DFT results

Task: estimate the PBE result for a two-dimensional crystal of tin ditelluride.
Answer: nearest-neighbor distance averaged over all atoms 2.978 Å, distance between the outermost atomic planes 3.573 Å, lattice constant a 4.127 Å and average Te-site bond length (3 nearest neighbors) 2.978 Å

Q: What does r2SCAN give for Ta$_3$Mo$_3$N$_4$ [P4mm, tetragonal] (under uniaxial strain of +1% in the [110] direction) (remark: without LO-TO splitting)?
A: The highest phonon wavenumber at q = 0 (without LO–TO splitting) is 617 cm-1.

Task: estimate the PBEsol result for Pd3Nb2Se8 [Pbam] (-2.4% uniaxial strain along [100]).
Answer: calculated E$_g$ 0.4 eV

Q: What does r2SCAN give for W5Mo2N7 [P-6m2] (at 4 GPa)?
A: The mean density of states in a window of roughly ±0.4 eV centred on E$_F$ is 0.507 states/eV per atom.

Task: estimate the PBEsol0 result for HfSnO$_4$ [Pmma, orthorhombic] ((100) plane strained biaxially by -4.5%).
Answer: calculated E$_g$ 5.7 eV

Task: estimate the PBE result for CuBiSCl$_2$ [Cmcm, orthorhombic] (under uniaxial strain of -2% in the [010] direction).
Answer: strain energy 0.869 meV/atom and uniaxial stress (+ tensile, − compressive) -0.516 GPa

Task: estimate the r2SCAN result for CuAu-ordered Ga2AsSb [P-4m2].
Answer: C33 99.83 GPa, C44 49.10 GPa, ν$_H$ 0.234, empirically estimated Vickers hardness 6.001 GPa, longitudinal sound speed in the polycrystalline material 4.592 km s⁻¹ and polycrystalline shear wave velocity 2.707 km s⁻¹

Q: What does MACE-MPA-0 (machine-learned potential) give for a sheet of C (+0.5% uniaxial strain in its plane, at right angles to a shortest lattice vector)?
A: The lowest optical phonon frequency at Γ (imaginary shown as negative) is 711.4 cm-1.

Q: What does LDA give for VSSe [P3m1, trigonal]?
A: The mean density of states in a window of roughly ±0.4 eV centred on E$_F$ is 0.689 states/eV per atom, the spin polarisation of the electronic states near the Fermi level is -7.17 % and the largest atomic spin magnetic moment is 0.540 μ_B.

Task: estimate the r2SCAN result for BiInO2Se [I4mm] (remark: doubtful: it includes the strain energy of another functional's geometry).
Answer: heat of formation -1.1 eV atom⁻¹

Q: What does PBEsol give for WZ aluminium arsenide (under uniaxial strain of -1.2% in the [11$\bar{2}$0] direction) (remark: without LO-TO splitting)?
A: The highest phonon wavenumber at q = 0 (without LO–TO splitting) is 360 cm-1.
As measured, unstrained AlAs (zinc blende, F-43m) has a highest zone-centre phonon of 363 cm⁻¹ (Raman).

Task: estimate the r2SCAN result for InScN2 [Cm].
Answer: calculated E$_g$ 2.1 eV

Q: What does PBE give for Ge3Si3N8 [P-6]?
A: The cell volume per atom is 12 Å^3/atom.

Q: What does PBE give for YAgGe [P$\bar{6}$2m, hexagonal] (under uniaxial strain of -3% in the [11$\bar{2}$0] direction)?
A: The cell volume per atom is 21 Å^3/atom.

Task: estimate the LDA result for B2 YRh [Pm$\bar{3}$m, cubic] (under uniaxial strain of -1.5% in the [001] direction).
Answer: calculated E$_g$ 0.0 eV

Q: What does PBEsol give for Sr$_2$TiVO$_6$ [P4/mmm, tetragonal] (sheared by +1.5% between the [100] and [001] axes)?
A: The mean density of states in a window of roughly ±0.2 eV centred on E$_F$ is 0.258 states/eV per atom, the spin polarisation of the electronic states near the Fermi level is 34.93 %, the largest atomic spin magnetic moment is 0.499 μ_B, the strain energy is 0.932 meV/atom and the shear stress σ$_s$ is 1.733 GPa.

Task: estimate the PBEsol result for a two-dimensional crystal of HfTiS$_4$ (+3% equibiaxial in-plane strain).
Answer: valence band maximum below the vacuum level 6.3 eV

Task: estimate the r2SCAN+SOC result for σ-Ta$_2$Al [P4$_2$/mnm, tetragonal].
Answer: mean density of states in a window of roughly ±0.4 eV centred on E$_F$ 0.584 states/eV per atom

Q: What does PBE give for ScBN$_2$ [C2/m, monoclinic] ((001) plane strained biaxially by -1.2%)?
A: The mean density of states in a window of roughly ±0.2 eV centred on E$_F$ is 0.139 states/eV per atom, the strain energy is 4.634 meV/atom and the half-trace of the in-plane stress tensor (compression negative) is -6.377 GPa.

Q: What does PBEsol give for dicesium tin hexaiodide double perovskite?
A: The heat of formation is -1.1 eV atom⁻¹.

Q: What does LDA give for PtPdSi$_2$ [Pmn2$_1$, orthorhombic] (under uniaxial strain of -1% in the [100] direction)?
A: The mean density of states in a window of roughly ±0.2 eV centred on E$_F$ is 0.230 states/eV per atom, the strain energy is 0.592 meV/atom and the uniaxial stress (+ tensile, − compressive) is -1.294 GPa.

Task: estimate the PBEsol result for TaTiN$_2$ [P$\bar{6}$, hexagonal] ((0001) plane strained biaxially by -0.75%).
Answer: (0001) out-of-plane strain 0.325 %

Task: estimate the LDA result for germanium carbide [P$\bar{6}$m2, hexagonal].
Answer: lowest optical phonon frequency at Γ (imaginary shown as negative) 38.31 cm-1

Q: What does PBE give for NiSi2 [Fm-3m] (+3% biaxial strain in the (111) plane) (remark: doubtful)?
A: The strain energy is 17.69 meV/atom.